CsRbSn2O3 (R-3m), at 3 GPa by DFT-PBEsol (remark: without LO-TO splitting) -> top zone-centre optical mode 704 cm-1
MgHg₂ZnTe₄ (Pmm2) by MACE-MPA-0 (machine-learned potential) (remark: without LO-TO splitting) -> top zone-centre optical mode 225 cm-1
LiTiPdAl (F4̄3m) by DFT-PBEsol (remark: without LO-TO splitting) -> top zone-centre optical mode 444 cm-1
B2 LaZn by DFT-r2SCAN (remark: without LO-TO splitting) -> top zone-centre optical mode 116 cm-1
Zn₃CdSSeTe₂ (Cm) by DFT (LDA) (remark: without LO-TO splitting) -> top zone-centre optical mode 300 cm-1
CdCN₂ (I4̄2d), (100) biaxial strain, ε = +0.75% by DFT-PBEsol (remark: without LO-TO splitting) -> top zone-centre optical mode 2059 cm-1
RbTaF₃ (Pm3̄m), -2.25% biaxial (001) strain at constant perpendicular cell length by DFT-r2SCAN (remark: without LO-TO splitting) -> top zone-centre optical mode 516 cm-1
L12 TaRh₃ (Pm3̄m), ε_[110] = -3.6%, uniaxial by PET-OMAD-S (machine-learned potential) (remark: without LO-TO splitting) -> top zone-centre optical mode 271 cm-1
Ba₆SrCa₂Zn₃ (Cmm2), (001) biaxial strain, ε = -1.5% by PET-MAD-S 1.6 (machine-learned potential) (remark: without LO-TO splitting) -> top zone-centre optical mode 140 cm-1
Ca₄Sn₂TeSe₅ (C2/m) by DFT-PBEsol (remark: without LO-TO splitting) -> top zone-centre optical mode 241 cm-1
PbSiGe₂ (C2/m), ε_[010] = +3%, uniaxial by DFT-PBEsol (remark: without LO-TO splitting) -> top zone-centre optical mode 360 cm-1
Ba₂LaTaO₆ (R3̄) by r2SCAN+D3(BJ) (remark: without LO-TO splitting) -> top zone-centre optical mode 792 cm-1
TiPtGe (P6̄m2) by DFT-r2SCAN (remark: without LO-TO splitting) -> top zone-centre optical mode 243 cm-1
L12 Pt3Ag (Pm-3m) by DFT-PBEsol (remark: without LO-TO splitting) -> top zone-centre optical mode 205 cm-1
Cs₂MoOCl₅ (I4mm) by CHGNet 0.3.0 (machine-learned potential) (remark: without LO-TO splitting) -> top zone-centre optical mode 904 cm-1
TiTaGaC (P3̄m1), (0001) biaxial strain, ε = +1.5% by DFT-r2SCAN (remark: without LO-TO splitting) -> top zone-centre optical mode 664 cm-1
MgZn₃S₂Te₂ (R3m) by DFT-PBEsol (remark: without LO-TO splitting) -> top zone-centre optical mode 328 cm-1
Ti₄ZnInN₂ (P6̄m2), -3% [11̄00] uniaxial strain, lateral dimensions fixed by DFT-PBEsol (remark: without LO-TO splitting) -> top zone-centre optical mode 653 cm-1
SbO2F (Cc) by DFT (LDA) (remark: without LO-TO splitting) -> top zone-centre optical mode 784 cm-1
MnO (P6₃mc) by DFT-PBEsol (remark: not the ground state; without LO-TO splitting) -> top zone-centre optical mode 425 cm-1; vs experiment: MnO (Fm-3m): highest zone-centre phonon 267 cm⁻¹ (295 K, infrared reflectivity)
In₂AlGaN₃Sb (Cm) by DFT-r2SCAN (remark: without LO-TO splitting) -> top zone-centre optical mode 782 cm-1
ordered Nb₀.₄Ta₀.₆ (C2/m), using the Nb₂Mo₃ cell parameters by DFT-PBEsol (remark: without LO-TO splitting) -> top zone-centre optical mode 217 cm-1
ordered AlP₀.₇₅As₀.₂₅ (P4̄m2), ε_[100] = -0.8%, uniaxial by DFT-r2SCAN (remark: without LO-TO splitting) -> top zone-centre optical mode 473 cm-1
ordered MgTe₀.₇₅S₀.₂₅ (Cm) by PET-OMAD-S (machine-learned potential) (remark: without LO-TO splitting) -> top zone-centre optical mode 303 cm-1